{"formula": "RuRh2Al3", "sg": "P4/mmm", "xc": "HSE06", "stiffness matrix element C33 [GPa]": 411.1, "stiffness matrix element C44 [GPa]": 119.6, "polycrystalline Poisson's ratio ν (Hill average)": 0.256, "longitudinal sound velocity vl (polycrystalline) [km s⁻¹]": 6.903, "vt (polycrystal) [km s⁻¹]": 3.956, "Debye temperature from elastic wave velocities [K]": 555.2}
{"formula": "GaAl3P3Sb", "sg": "Cm", "case": "-1% [010] uniaxial strain", "xc": "HISS", "remark": "without LO-TO splitting", "ω_max(Γ) [cm^-1]": 439}
{"formula": "WCr2", "sg": "Fd-3m", "xc": "LDA", "density of states N(E) averaged over approximately EF ± 0.2 eV [states/eV per atom]": 1.500}
{"formula": "copper sesquioxide", "sg": "Fdd2", "xc": "mBJ", "theoretical direct band gap [eV]": 1.225}
{"formula": "Cr7Ge", "sg": "Pm-3", "case": "+1% (001) biaxial strain", "xc": "r2SCAN", "remark": "without LO-TO splitting", "ω_max(Γ) [cm^-1]": 327}
{"formula": "La3FeBi", "sg": "R3m", "xc": "AM05", "density of states N(E) averaged over approximately EF ± 0.2 eV [states/eV per atom]": 0.857}
{"formula": "CdPb3TeSSe2", "sg": "Amm2", "xc": "r2SCAN", "theoretical density [g/cm3]": 7.289, "average nearest-neighbor distance [Å]": 2.814, "unit cell dimension a [Å]": 6.006, "unit cell dimension b [Å]": 8.766, "c-axis length [Å]": 9.101, "⟨dNN⟩ (Pb site, 4-fold coordination) [Å]": 2.987}
{"formula": "ScLaAgCu", "sg": "F-43m", "xc": "HSE06", "remark": "doubtful", "mean Fermi speed [10⁵ m/s]": 4.598}
{"formula": "RbCdYBr5Cl", "sg": "P1", "case": "+1% [001] uniaxial strain", "xc": "r2SCAN", "total (electronic + ionic) dielectric constant": 6.6}
{"formula": "LuAgSn", "sg": "P63mc", "case": "on the lattice of ScAgSn", "xc": "r2SCAN", "phonon-induced electrical resistivity parallel to the basal plane at 300 K [μΩ cm]": 16.61, "ρc (phonon-limited, 300 K) [μΩ cm]": 48.44, "λep": 0.092, "electron MFP at 300 K [nm]": 28.47}
{"formula": "AgPdZn2", "sg": "P4/mmm", "xc": "PBEsol", "heat of formation [eV per atom]": -0.31}
{"formula": "MnPd3O6", "sg": "Cmmm", "xc": "mBEEF", "magnetic moment [μB/atom]": 0.45}
{"formula": "La2CuPS5", "sg": "Ima2", "xc": "HSE06", "volume per atom [A^3/atom]": 20.9}
{"formula": "Ga2AlBSb4", "sg": "P3m1", "case": "+1% (0001) biaxial strain", "xc": "OFR2", "volume per atom [A^3/atom]": 26.3}
{"formula": "BaAlGaSe4", "sg": "Ama2", "xc": "r2SCAN", "mean electronic dielectric constant ε∞": 5.005, "mean long-wavelength refractive index": 2.237}
{"formula": "Ti4IrAg", "sg": "P4/mmm", "xc": "vdW-DF2", "volume per atom [A^3/atom]": 17.4}
{"formula": "Sc2RuCo", "sg": "P4/mmm", "xc": "HSE06", "theoretical band gap Eg [eV]": 0.00}
{"formula": "K3Cd2Cl7", "sg": "I4/mmm", "xc": "r2SCAN+rVV10", "CBM effective mass [m₀]": 0.45}
{"formula": "Zr3MoIn2C2", "sg": "P3m1", "xc": "r2SCAN+SOC", "density of states N(E) averaged over approximately EF ± 0.2 eV [states/eV per atom]": 0.361}
{"formula": "KAg2SbSe4", "sg": "I-42m", "case": "+0.5% biaxial strain in the (100) plane", "xc": "r2SCAN", "volume per atom [A^3/atom]": 29.0}
{"formula": "indium antimonate", "sg": "P2_1/c", "xc": "r2SCAN", "total (electronic + ionic) dielectric constant": 11.8}
{"formula": "CuAgZnSiSTe3", "sg": "P1", "case": "-1.6% (001) biaxial strain", "xc": "HSE06", "theoretical band gap Eg [eV]": 1.17}
{"formula": "Ca2CrO4", "sg": "I4/mmm", "xc": "r2SCAN", "lowest zone-centre optic mode frequency (negative when imaginary) [cm^-1]": 149.9}
{"formula": "pyrite-type PtBi2", "sg": "Pa-3", "xc": "PBEsol", "polycrystalline Poisson's ratio ν (Hill average)": 0.357, "longitudinal sound velocity vl (polycrystalline) [km s⁻¹]": 3.189, "vt (polycrystal) [km s⁻¹]": 1.505, "Debye temperature from elastic wave velocities [K]": 171.8, "experimental value": "Debye temperature 199 K (cubic beta phase, single crystal, calorimetric, relaxation calorimetry)"}
{"formula": "NbFe4Pd", "sg": "F-43m", "xc": "r2SCAN", "heat of formation [eV per atom]": -0.07}
{"formula": "LaYMn2Fe2P4", "sg": "C222", "xc": "r2SCAN", "density of states N(E) averaged over approximately EF ± 0.2 eV [states/eV per atom]": 0.573}
{"formula": "Ta3Nb5", "sg": "P4/mmm", "xc": "AM05", "heat of formation [eV per atom]": 0.00}
{"formula": "Mg2AlGaAs2O2", "sg": "Pc", "xc": "optPBE-vdW", "CBM effective mass [m₀]": 0.16}
{"formula": "NaAgS", "sg": "Cmme", "xc": "PBEsol", "harmonic average of the effective mass of holes over crystal directions [m₀]": 0.799, "Hill-averaged shear modulus GH [GPa]": 7.35, "E_VRH [GPa]": 20.41, "polycrystalline Poisson's ratio ν (Hill average)": 0.388, "longitudinal sound velocity vl (polycrystalline) [km s⁻¹]": 3.238}
{"formula": "HfSi2C3", "sg": "Imm2", "xc": "HSE06", "remark": "without LO-TO splitting", "ω_max(Γ) [cm^-1]": 813}
{"formula": "WRu", "sg": "Pmma", "xc": "BLYP", "theoretical band gap Eg [eV]": 0.00, "experimental value": "WRu (phase not stated): band gap 0 eV (a metal, no gap)"}
{"formula": "NaCa2AlS4", "sg": "I-42m", "xc": "r2SCAN", "remark": "without LO-TO splitting", "ω_max(Γ) [cm^-1]": 429}